Simulation summary

According to GGA-PBEsol, HfW (Pm-3m) (remark: without LO-TO splitting) has a highest phonon wavenumber at q = 0 (without LO–TO splitting) of 160 cm-1.
At the GGA-PBEsol level, wurtzite gallium arsenide (#186) (remark: without LO-TO splitting) shows a highest phonon wavenumber at q = 0 (without LO–TO splitting) of 264 cm-1. When GaAs (P63mc) is measured, the highest zone-centre phonon is 267 cm⁻¹ (nanostructure, Raman scattering at room temperature).
According to revPBE, tetragonal titanium hydride (-0.5% equibiaxial strain in (110)) (remark: without LO-TO splitting) has a highest phonon wavenumber at q = 0 (without LO–TO splitting) of 1318 cm-1.
At the PET-MAD-S 1.6 (machine-learned potential) level, InLi3H8N4 (#82) (remark: without LO-TO splitting) shows a highest phonon wavenumber at q = 0 (without LO–TO splitting) of 3495 cm-1.
At the PET-MAD-S 1.6 (machine-learned potential) level, Ge4WZrO8 (#10) (remark: without LO-TO splitting) shows a highest phonon wavenumber at q = 0 (without LO–TO splitting) of 652 cm-1.
At the PBE+D3 level, LiBiO3 (R-3) (remark: without LO-TO splitting) shows a highest phonon wavenumber at q = 0 (without LO–TO splitting) of 523 cm-1.
At the DFT-LDA level, alpha-nickel(II) sulfide (#194) (+2.4% equibiaxial strain in (0001)) (remark: without LO-TO splitting) shows a highest phonon wavenumber at q = 0 (without LO–TO splitting) of 300 cm-1. Experiment gives unstrained NiS (R3m) a highest zone-centre phonon of 370 cm⁻¹ (Raman).
According to SevenNet-0 (machine-learned potential), CdMnSe2 (#156) (remark: without LO-TO splitting) has a highest phonon wavenumber at q = 0 (without LO–TO splitting) of 209 cm-1.
At the SevenNet-l3i5 (machine-learned potential) level, ordered Sn0.25Si0.75O2 (#143) (remark: without LO-TO splitting) shows a highest phonon wavenumber at q = 0 (without LO–TO splitting) of 1177 cm-1.
At the MACE-MPA-0 (machine-learned potential) level, YScInN3 (#156) (remark: without LO-TO splitting) shows a highest phonon wavenumber at q = 0 (without LO–TO splitting) of 545 cm-1.
At the PBE+D3(BJ) level, antifluorite lithium oxide (+2% equibiaxial strain in (111)) (remark: without LO-TO splitting) shows a highest phonon wavenumber at q = 0 (without LO–TO splitting) of 547 cm-1. As measured, unstrained Li2O (antifluorite, Fm-3m) has a highest zone-centre phonon of 520 cm⁻¹ (powder, Raman spectroscopy).
At the GGA-PBEsol level, KNaS (#62) (remark: without LO-TO splitting) shows a highest phonon wavenumber at q = 0 (without LO–TO splitting) of 227 cm-1.
According to MACE-MPA-0 (machine-learned potential), Mg3Sb2P4 (#215) ((001) in-plane biaxial strain of +3.6%, no out-of-plane cell relaxation) (remark: without LO-TO splitting) has a highest phonon wavenumber at q = 0 (without LO–TO splitting) of 234 cm-1.
According to SevenNet-l3i5 (machine-learned potential), Ru2IrAg (C2/m) (remark: without LO-TO splitting) has a highest phonon wavenumber at q = 0 (without LO–TO splitting) of 201 cm-1.
At the GGA-PBE level, CsRbGeI6 (#216) (lattice parameters set to CsRbSnI6 values) (remark: without LO-TO splitting) shows a highest phonon wavenumber at q = 0 (without LO–TO splitting) of 153 cm-1.
At the GGA-PBEsol level, PtFe (#221) (lattice parameters set to CoFe values) (remark: doubtful; without LO-TO splitting) shows a highest phonon wavenumber at q = 0 (without LO–TO splitting) of 301 cm-1.
At the GGA-PBE level, AlBNAs (#160) ((0001) in-plane biaxial strain of -2.25%, no out-of-plane cell relaxation) (remark: without LO-TO splitting) shows a highest phonon wavenumber at q = 0 (without LO–TO splitting) of 862 cm-1.
According to GGA-PBE, fluorite calcium fluoride (+1% equibiaxial strain in (001)) (remark: without LO-TO splitting) has a highest phonon wavenumber at q = 0 (without LO–TO splitting) of 309 cm-1. When unstrained CaF2 (fluorite, Fm-3m) is measured, the highest zone-centre phonon is 323 cm⁻¹ (single crystal, 300 K, Raman spectroscopy).
At the MACE-MPA-0 (machine-learned potential) level, TaNbP2 (P3m1) (remark: without LO-TO splitting) shows a highest phonon wavenumber at q = 0 (without LO–TO splitting) of 356 cm-1.
According to AM05, Ge2Si (#12) (remark: without LO-TO splitting) has a highest phonon wavenumber at q = 0 (without LO–TO splitting) of 460 cm-1.
According to MS2, Li3Au (#225) (remark: without LO-TO splitting) has a highest phonon wavenumber at q = 0 (without LO–TO splitting) of 380 cm-1.
According to MACE-MPA-0 (machine-learned potential), Cs2PdCl4 (cesium tetrachloropalladate(II)) (#123) (lattice parameters set to Tl2PdCl4 values) (remark: without LO-TO splitting) has a highest phonon wavenumber at q = 0 (without LO–TO splitting) of 312 cm-1.
At the GGA-PBE level, CrN (chromium nitride) (#187) (remark: without LO-TO splitting) shows a highest phonon wavenumber at q = 0 (without LO–TO splitting) of 574 cm-1. Experiment gives CrN (Fm-3m) a highest zone-centre phonon of 403 cm⁻¹ (film, 300 K, far-infrared ellipsometry).
At the MACE-MPA-0 (machine-learned potential) level, TiSiO4 (titanium orthosilicate) (#65) (remark: without LO-TO splitting) shows a highest phonon wavenumber at q = 0 (without LO–TO splitting) of 833 cm-1.
At the PBE+D3(BJ) level, AsI3 (arsenic triiodide) (#148) (remark: without LO-TO splitting) shows a highest phonon wavenumber at q = 0 (without LO–TO splitting) of 199 cm-1. Measurements on it find a highest zone-centre phonon of 216 cm⁻¹ (solid-state vibrational spectra).
According to PET-OMat-S (machine-learned potential), Zn4Hg2SeSTe4 (#5) (remark: without LO-TO splitting) has a highest phonon wavenumber at q = 0 (without LO–TO splitting) of 239 cm-1.
At the GGA-PBEsol level, a sheet of Al4TeSe2S (+1% uniaxial strain in its plane, at right angles to a shortest lattice vector) (remark: without LO-TO splitting) shows a highest phonon wavenumber at q = 0 (without LO–TO splitting) of 454 cm-1.
According to PET-OMAD-S (machine-learned potential), Ge3Si3N8 (R3) (remark: without LO-TO splitting) has a highest phonon wavenumber at q = 0 (without LO–TO splitting) of 894 cm-1.
According to GGA-PBE, CuAu-ordered GaP0.5As0.5 (remark: without LO-TO splitting) has a highest phonon wavenumber at q = 0 (without LO–TO splitting) of 338 cm-1.
According to PET-OMAD-S (machine-learned potential), PbSi3C4 (#156) (remark: without LO-TO splitting) has a highest phonon wavenumber at q = 0 (without LO–TO splitting) of 882 cm-1.
According to PBE+D3, hcp lithium metal (#194) (remark: without LO-TO splitting) has a highest phonon wavenumber at q = 0 (without LO–TO splitting) of 345 cm-1.
At the PET-OMat-S (machine-learned potential) level, NiTa2O6 (nickel tantalate) (#2) (remark: without LO-TO splitting) shows a highest phonon wavenumber at q = 0 (without LO–TO splitting) of 940 cm-1.